Computed values

Crystal, Space group, System, measured, Functional, Result
actinium sulfide (AcS₂), "Pnma, orthorhombic", -, -, GW (G0W0 from r2SCAN), theoretical band gap 2.05 eV
iron cobalt gallium silicide (Fe₂Co₄GaSi), "P4/mmm, tetragonal", -, -, r²SCAN, volume 11.2 Å³/atom
Hf₂Mg₄N₉TaV₂, "C2/m, monoclinic", -, -, r²SCAN, density 7.72 g/cm³; energy above competing phases 64 meV/atom; cohesive energy 5.87 eV/atom; states at Fermi level 0.04 per eV per atom
calcium silver silicide (Ca₃Ag₄Si₃), "Pmc2₁, orthorhombic", -, -, r²SCAN, net moment 0.00 μB/atom
yttrium platinum silicide (Y₂Pt₃Si), "Pmc2₁, orthorhombic", -, -, r²SCAN, density 11.51 g/cm³; energy above competing phases 82 meV/atom; cohesive energy 6.21 eV/atom; states at Fermi level 0.48 per eV per atom
I₄KP₃, "P2₁/c, monoclinic", -, -, HSE, theoretical band gap 2.32 eV
copper tin oxide (CuSnO₃), "R3̄c, rhombohedral", -, -, r2SCAN+rVV10, largest atomic moment 0.65 μB; magnetisation 0.00 T; lead of parallel spins over the best other order -2 meV per magnetic atom
BaGeO2(SO4), P21, -, -, r²SCAN, volume 13.9 Å³/atom
gadolinium oxide (GdO₂), "C2/m, monoclinic", -, -, r²SCAN, gain of a spin spiral over the lowest collinear order 0.0 meV per magnetic atom; twist of the spin spiral 0 ° per nm; angle from collinear of the spiral's nearest spins that turn 0.00 °
BiFMnO₂, "Cm, monoclinic", -, -, r2SCAN+rVV10, energy above competing phases 105 meV/atom
ThSiO4, I41/amd, -, volume 13.45 Å³/atom (diffraction), AFQMC on the volume (with the RPA's size correction), volume by AFQMC 13.52 Å³ per atom; correction by AFQMC to the volume 0.3 %; bulk modulus by AFQMC 178 GPa
CrCuFePtW₄, "P2₁/m, monoclinic", -, -, r²SCAN, largest atomic moment 3.30 μB; magnetisation 0.20 T; size of the spin polarisation at Fermi level 19 %; lead of parallel spins over the best other order -113 meV per magnetic atom
lead fluoride (PbF₂), "P6₃/mmc, hexagonal", -, -, G0W0 from r2SCAN (with r2SCAN's spin-orbit coupling added), theoretical least direct gap by G0W0 with spin-orbit coupling 6.24 eV; theoretical excess of the least direct gap over the band gap by G0W0 with spin-orbit coupling 0.32 eV
ScTi2Mn, Cmcm, -, -, r²SCAN, net moment 0.28 μB/atom
SrLa2Re4O12, Pm, -, -, r2SCANh, net moment 0.00 μB/atom
O₇RuTeTi, "P2₁/c, monoclinic", -, -, r²SCAN, energy of formation -1.73 eV/atom
barium tin molybdenum nitride (Ba₂SnMo₂N₄), "Immm, orthorhombic", -, -, r²SCAN, density 4.73 g/cm³; energy above competing phases 271 meV/atom; cohesive energy 4.75 eV/atom; states at Fermi level 0.19 per eV per atom
olivine-type GeMg₂S₄, -, -, -, G0W0 from r2SCAN, "theoretical excess of the least direct gap over the band gap by G0W0, before the exciton 0.13 eV"
IrPSb, "P2₁/c, monoclinic", -, -, HSE, theoretical band gap 1.45 eV
ZnSnWO6, Pbcn, -, -, r2SCANh, net moment 0.00 μB/atom
Zr4CoPd4Pb4, P-42m, -, -, r²SCAN, volume 20.8 Å³/atom
Zn5FeScO8, R3m, -, -, r2SCAN+U, density 5.26 g/cm³; energy above competing phases 16 meV/atom
Na₂O₃Te, "P2₁/c, monoclinic", (011)-oriented surface, -, r²SCAN, surface energy 0.24 J/m2
gadolinium oxide (Gd₃O₄), "Pnma, orthorhombic", -, -, r2SCAN+rVV10, largest atomic moment 6.98 μB; magnetisation 0.00 T; lead of parallel spins over the best other order -35 meV per magnetic atom